When orthorhombic FeLiPO4 (Pnma, #62) is calculated with DFT-LDA, the formation energy is -2.15 eV per atom. When it is measured, the formation enthalpy is -1616 kJ/mol (high-temperature drop calorimetry).

When AlB2-type UB2 is calculated with optB88-vdW, the formation energy is -0.58 eV per atom. In the lab, it shows a formation enthalpy of -164.5 kJ/mol (298 K).

When orthorhombic MnGeO3 (Pbca, #61) is calculated with PBE0, the formation energy is -1.86 eV per atom.

We ran r²SCAN+rVV10, corrected for spin-orbit coupling on cubic cerium osmium phosphide (CeOs4P12) (Im-3, #204) and found that its formation energy is -0.71 eV per atom.